First-principles data

hybrid DFT (HSE06) predicts that a two-dimensional crystal of tin diselenide (-1.5% in-plane biaxial strain) has a calculated band-gap energy of 1.4 eV.

DFT-PBEsol predicts that PrSc3B4O12 (No. 155) has a calculated band-gap energy of 0.2 eV.

DFT (r2SCAN) predicts that MgS (F-43m) (+1.5% uniaxial strain along [111], other dimensions held) has a calculated band-gap energy of 4.0 eV.

DFT-PBEsol predicts that cubic boron arsenide has a calculated band-gap energy of 1.1 eV. In the lab, it shows a band gap of 1.82 eV (cubic (zinc blende), single crystal, 300 K, UV-visible absorption).

DFT-PBE predicts that NiWMo2 (No. 35) (ε = +1.6% along [100], all other strain components zero) has a calculated band-gap energy of 0.0 eV.

rev-vdW-DF2 gives SnGeSSe (Pmc21) (+1% uniaxial strain along [001]) a calculated band-gap energy of 0.8 eV.

DFT-PBEsol predicts that KLaSn2O6 (P4/mmm) (-0.8% biaxial strain in the (100) plane) has a calculated band-gap energy of 1.6 eV.

GW (G0W0 from PBE) predicts that Mo2S3Se (No. 156) (-1% strain applied along the [1-100] axis) (remark: doubtful) has a calculated band-gap energy of 1.1 eV. In the lab, Mo2S3Se (alloy, P63/mmc) shows an optical gap of 1.79 eV (1 layer, photoluminescence).

PBE+D3 gives GaB3P4 (No. 215) a calculated band-gap energy of 0.4 eV.

vdW-DF gives MoW2N3 (No. 190) (-1% (11-20) biaxial strain) a calculated band-gap energy of 0.0 eV.

DFT (r2SCAN) gives Mg2CdZnO4 (No. 6) (sheared by +1.12% between the [001] and [010] axes) a calculated band-gap energy of 1.6 eV.

hybrid DFT (HSE06) gives a two-dimensional crystal of ZnCdP2S6 (+2% in-plane biaxial strain) a calculated band-gap energy of 3.0 eV.